Simulation summary

Ca2FePbO6 [I4/m], on the lattice of Sr2FePbO6 by HSE06 => magnetic moment 0.40 μB/atom
C4H9NO4Se [Pc], at 1 GPa by HISS => calculated band gap 5.73 eV
Mg3BN3 [P4/mmm] by HSE12s => calculated band gap 1.37 eV
Nb2WHfO8 [Cmmm] by PBEsol => volume 11.7 Å³/atom
In2Hf3N4 [P-3m1] by PBEsol => formation energy -0.61 eV/atom
C7H4Cl2O [P21], +1.5% biaxial strain in the (001) plane by rVV10 => volume 12.3 Å³/atom [experimental value: unstrained C7H4Cl2O (P21): volume = 12.56 Å³/atom (120 K, diffraction)]
WTa2Ge2 [P4/mbm] by PBEsol => elastic constant C33 283.8 GPa, elastic constant C44 138.0 GPa, Poisson's ratio (Hill average) 0.293, longitudinal speed of sound in a polycrystal 4.977 km/s, transverse speed of sound in a polycrystal 2.693 km/s, elastic Debye temperature 356.2 K
ZrCoGe [Pnma], +2% uniaxial strain along [010] by BEEF-vdW => density of states within about 0.4 eV of the Fermi level 0.749 states/eV per atom
MoV2Se2Te4 [P3m1] by r2SCAN+rVV10 => formation energy -0.47 eV/atom
Al3Ta2 [C2/m] by PBEsol => formation energy -0.22 eV/atom [experimental value: Al3Ta2 (phase not stated): formation enthalpy = -94.6 kJ/mol (298 K, Knudsen effusion mass spectrometry)]
PbSnS2 [Amm2], on the lattice of PbSnSe2 by HSE06@PBE => calculated band gap 1.48 eV [experimental value: unstrained PbSnS2 (Pnma): optical gap = 1.05 eV]
chalcopyrite CdGeAs2 [I-42d], at 0.5 GPa by MACE-MPA-0 (machine-learned potential) => volume 26.1 Å³/atom
C4H10F4PbS2 [P21/c] by HSE06+D3 => calculated smallest direct gap 3.880 eV
Mn2GeCl6 [C2/m], spins up-up-down-down by optB86b-vdW+U => largest spin moment on one atom 4.641 μB, energy relative to the parallel start 0.023 meV per Mn atom
CH3N3O2Se [P-1], on the lattice of CH3N3O2S by TM => calculated smallest direct gap 3.895 eV
In4CdPd [P4/mmm] by vdW-DF3-opt2 => density of states within about 0.2 eV of the Fermi level 0.377 states/eV per atom